Task: estimate the GW (G₀W₀@HSE06) result for La2Si3O9 (P63/m).
Answer: calculated energy band gap 7.60 eV

Task: estimate the HSE result for Ba3Sr4O7 (Immm).
Answer: calculated energy band gap 3.84 eV

Task: estimate the HSE result for CaAl2Se2S2 (Ama2).
Answer: calculated energy band gap 4.04 eV

Q: What does DD-RSH-CAM with spin-orbit coupling give for LaCd3(CN2)2F5 (Cm)?
A: The calculated energy band gap is 4.92 eV.

Q: What does HSE give for ordered PtSe0.25S0.75 (P-4m2)?
A: The calculated energy band gap is 1.56 eV.

Task: estimate the HSE result for MnGa2Se4 (I-4).
Answer: calculated energy band gap 2.69 eV
Experimentally, it has a band gap of 2.67 eV (defective chalcopyrite, single crystal, 0 K, temperature-dependent optical absorption).

Task: estimate the HSE result for AlGeTe3 (P-31m).
Answer: calculated energy band gap 1.66 eV

Q: What does HSE give for Cr3KO8 (C2/m)?
A: The calculated energy band gap is 3.21 eV.

Task: estimate the HSE result for KBPO4F (Cc).
Answer: calculated energy band gap 8.23 eV

Task: estimate the G0W0 with spin-orbit coupling result for CdSbP (C2).
Answer: calculated energy band gap 0.71 eV

Task: estimate the HSE result for ordered CdTe0.8S0.2 (P3m1).
Answer: calculated energy band gap 1.04 eV

Task: estimate the HSE result for palmierite-type V2Pb3O8.
Answer: calculated energy band gap 4.29 eV

Task: estimate the r2SCANh result for AgFeF5 (C2/c).
Answer: calculated energy band gap 2.39 eV

Q: What does HSE give for InSiSe3 (P-31m)?
A: The calculated energy band gap is 1.94 eV.

Q: What does optB86b-vdW give for InScTe3 (Cmc21)?
A: The calculated energy band gap is 0.36 eV.

Q: What does HSE give for TiMgN2 (R-3m)?
A: The calculated energy band gap is 1.28 eV.

Task: estimate the HSE result for wurtzite GaAs (P63mc).
Answer: calculated energy band gap 1.44 eV
In the lab, GaAs (phase not stated) shows a band gap of 1.42 eV (298 K, direct, intrinsic).

Q: What does HSE give for GaSr3N3 (P63/m)?
A: The calculated energy band gap is 1.42 eV.

Task: estimate the G0W0 with spin-orbit coupling result for ZrGe2O6 (P42/mnm).
Answer: calculated energy band gap 5.02 eV

Q: What does r2SCANh give for rock-salt SrO (Fm-3m)?
A: The calculated energy band gap is 4.61 eV.
Measurements on it find a band gap of 5.8 eV.

Task: estimate the DD-r2SCANH with spin-orbit coupling result for Cu2B2Se3S (C2).
Answer: calculated energy band gap 2.36 eV

Task: estimate the HSE result for Au2Rb3Br (I4/mmm).
Answer: calculated energy band gap 3.14 eV

Task: estimate the HSE result for ordered In0.75Al0.25P (P-43m).
Answer: calculated energy band gap 2.01 eV
When In0.75Al0.25P (alloy, P63mc) is measured, the band gap is 2.05 eV (nanostructure, 300 K, cathodoluminescence).

Task: estimate the r2SCANh result for NaH (Fm-3m).
Answer: calculated energy band gap 5.02 eV